Computed values

DFT (PBE) predicts that LiMn3FeF10 in C2 has a mean atomic volume of 12 Å^3/atom.

DFT (r2SCAN) gives Co3NiN in Pm-3m a mean atomic volume of 10 Å^3/atom.

In the lab, Zr2CS (P63/mmc) shows a volume of 15.12 Å³/atom (diffraction). DFT (r2SCAN) predicts that Zr2CS in R-3m has a mean atomic volume of 15 Å^3/atom.

r2SCAN+rVV10 predicts that Na2ZnIn2S5 in C2/m has a mean atomic volume of 20 Å^3/atom.

DFT (r2SCAN) predicts that Hf2Ta2O9 in P-1 has a mean atomic volume of 12 Å^3/atom.

DFT (PBE) predicts that CaLa2TiO6 in P2_1/c has a mean atomic volume of 14 Å^3/atom.

r2SCAN+rVV10 predicts that K3Be2P2F in I4/mmm has a mean atomic volume of 20 Å^3/atom.

Measurements on Sc2O3 (Ia-3) find a volume of 11.89 Å³/atom (296 K, diffraction). DFT (r2SCAN) predicts that Sc2O3 in R-3c (NM calculation) has a mean atomic volume of 12 Å^3/atom.

DFT (r2SCAN) gives LaIr2B2 in I4/mmm a mean atomic volume of 16 Å^3/atom.

r2SCAN0 predicts that Tl3ScF6 in Fm-3m has a mean atomic volume of 20 Å^3/atom.

r2SCAN+rVV10 gives KVMoO6 in P-1 a mean atomic volume of 14 Å^3/atom.

r2SCAN+rVV10 predicts that MgNiSb in P4/nmm has a mean atomic volume of 18 Å^3/atom.